DFT results

| compound | symmetry | theory | remark | result | experiment |
|---|---|---|---|---|---|
| triclinic C18H10F12I2N2 | P-1 | HSE06 hybrid DFT | - | theoretical min. direct gap 3.52 eV; theoretical E_g^SOC 3.52 eV; theoretical direct band gap with SOC 3.52 eV | - |
| orthorhombic Hf2Sb2S7 | Imm2 | HSE06 hybrid DFT | - | theoretical min. direct gap 1.77 eV; theoretical E_g^SOC 1.74 eV; theoretical direct band gap with SOC 1.77 eV | - |
| monoclinic TlAlCr2O8 | C2/m | r2SCAN meta-GGA | - | theoretical min. direct gap 2.68 eV; theoretical E_g^SOC 2.60 eV | - |
| LaZnInSe3 | Pnma | HSE06 hybrid DFT | - | theoretical min. direct gap 1.65 eV; theoretical E_g^SOC 1.59 eV | - |
| rhombohedral RaTcF6 | R-3m | HSE06 hybrid DFT | - | theoretical min. direct gap 4.33 eV | - |
| Ga4As3P | P-43m | GW (G0W0@r2SCAN) | - | theoretical min. direct gap 1.79 eV; quasiparticle renormalization factor Z at the VBM 0.78; quasiparticle renormalization factor Z at the CBM 0.79; theoretical E_g^SOC 1.70 eV; theoretical direct band gap with SOC 1.70 eV | Ga4As3P (alloy, F-43m): band gap = 1.72 eV (film, photoluminescence) |
| monoclinic Na3LiU2Se6 | C2/m | HSE06 hybrid DFT | - | theoretical min. direct gap 2.26 eV | - |
| tetragonal Sr4SnS5 | I4 | HSE06 hybrid DFT | - | theoretical min. direct gap 2.86 eV; theoretical E_g^SOC 2.57 eV; theoretical direct band gap with SOC 2.82 eV | - |
| monoclinic Cs2KAsO4 | P2_1/m | HSE06 hybrid DFT | - | theoretical min. direct gap 5.47 eV; theoretical E_g^SOC 5.43 eV | - |
| monoclinic C2H8N6NiS2 | P2_1/c | HSE06 hybrid DFT | - | theoretical min. direct gap 3.71 eV; theoretical E_g^SOC 3.60 eV | - |
| triclinic SrV(BO3)2 | P-1 | HSE06 hybrid DFT | - | theoretical min. direct gap 3.07 eV | - |
| Tl2FeIrO6 | R-3 | HSE06 hybrid DFT | - | theoretical min. direct gap 0.37 eV | - |
| rhombohedral YAgO2 | R-3m | HSE06 hybrid DFT | - | theoretical min. direct gap 4.36 eV; theoretical E_g^SOC 3.80 eV | - |
| trigonal ordered CdTe0.5S0.5 | P3m1 | HSE06 hybrid DFT | - | theoretical min. direct gap 0.89 eV; theoretical E_g^SOC 0.60 eV; theoretical direct band gap with SOC 0.60 eV | - |
| rhombohedral Na3Li3HgCl8 | R-3m | HSE06 hybrid DFT | - | theoretical min. direct gap 3.90 eV; theoretical E_g^SOC 3.87 eV; theoretical direct band gap with SOC 3.87 eV | - |
| tetragonal AcAgOSe | P4/nmm | HSE06 hybrid DFT | - | theoretical min. direct gap 1.95 eV; theoretical E_g^SOC 1.79 eV; theoretical direct band gap with SOC 1.79 eV | - |
| triclinic MgMn3TiO8 | P1 | HSE06 hybrid DFT | - | theoretical min. direct gap 2.47 eV | - |
| C3H14F5N | P-1 | HSE06 hybrid DFT | - | theoretical min. direct gap 9.76 eV; theoretical E_g^SOC 9.76 eV | - |
| monoclinic InSbF4 | P2_1/c | r2SCAN+rVV10 | - | theoretical min. direct gap 3.34 eV; theoretical E_g^SOC 3.24 eV | - |
| tetragonal AcPSe | I4mm | r2SCAN+rVV10 | - | theoretical min. direct gap 0.17 eV; theoretical E_g^SOC 0.16 eV | - |
| K2TlMnCl8 | P-1 | r2SCAN+U+rVV10 | - | theoretical min. direct gap 1.01 eV; theoretical E_g^SOC 0.97 eV | - |
| orthorhombic LiTlPm2S4 | Cmcm | r2SCAN+rVV10 | 4f levels left out | theoretical min. direct gap 1.96 eV; theoretical E_g^SOC 1.72 eV; theoretical direct band gap with SOC 1.95 eV | - |
| olivine MnPO4 | - | HSE06 hybrid DFT | - | theoretical min. direct gap 2.98 eV | - |
| monoclinic CdNiGe2O6 | C2/c | HSE06 hybrid DFT | - | theoretical min. direct gap 3.34 eV | - |
| monoclinic Zn3TeS2 | Cc | HSE06 hybrid DFT | - | theoretical min. direct gap 2.58 eV; theoretical E_g^SOC 2.47 eV; theoretical direct band gap with SOC 2.47 eV | - |
| trigonal EuMn2O3 | P-3m1 | HSE06 hybrid DFT | - | theoretical min. direct gap 0.99 eV | - |
| orthorhombic FrMnInF6 | Imma | r2SCAN+U | - | theoretical min. direct gap 2.44 eV; theoretical E_g^SOC 2.38 eV | - |
| monoclinic CdTeO4 | P2/c | HSE06 hybrid DFT | - | theoretical min. direct gap 2.72 eV; theoretical E_g^SOC 2.32 eV; theoretical direct band gap with SOC 2.72 eV | - |
| CaAu2F8 | Pnnm | HSE06 hybrid DFT | - | theoretical min. direct gap 4.74 eV; theoretical E_g^SOC 4.55 eV; theoretical direct band gap with SOC 4.58 eV | - |
| orthorhombic MgFeF4 | Cmmm | GW (G0W0@r2SCAN) | - | theoretical min. direct gap 5.81 eV; theoretical E_g^SOC 5.81 eV; quasiparticle renormalization factor Z at the VBM 0.77; quasiparticle renormalization factor Z at the CBM 0.77 | - |
| Rb2CrMoN4 | R3 | HSE06 hybrid DFT | - | theoretical min. direct gap 1.54 eV | - |
| orthorhombic CsCe2CuSeS3 | Cmcm | r2SCAN+rVV10 | - | theoretical min. direct gap 0.50 eV | - |